Benchmark for BaPr2CoS5 (I4/mcm)

### Volume
| source | value | notes |
|---|---|---|
| r²SCAN | 23.69 Å³/atom | calculated |
| PBE | 23.51 Å³/atom | calculated |
| lab | 23.23 Å³/atom | diffraction |

### Lattice constant c
| source | value | notes |
|---|---|---|
| PBE | 13.51 Å | calculated |
| lab | 13.579 Å | diffraction |

### Lattice constant a
| source | value | notes |
|---|---|---|
| PBE | 7.915 Å | calculated |
| lab | 7.847 Å | diffraction |